{"compound": "Sr2TiPbO6", "space_group": "Fm-3m", "method": "r2SCAN", "ΔEf [eV atom⁻¹]": -2.6}
{"compound": "hafnium niobium nitride HfNbN2", "space_group": "#194", "method": "HSE06", "remark": "doubtful: it includes the strain energy of another functional's geometry", "ΔEf [eV atom⁻¹]": -1.4}
{"compound": "cubic perovskite strontium metasilicate", "method": "PBEsol", "ΔEf [eV atom⁻¹]": -2.9, "experiment": "SrSiO3 (C2/c): formation enthalpy = -1633 kJ/mol (298 K, Kubaschewski's thermochemical tables)"}
{"compound": "calcium gallium nitride CaGaN", "space_group": "#129", "method": "vdW-DF3-opt2", "ΔEf [eV atom⁻¹]": -0.9}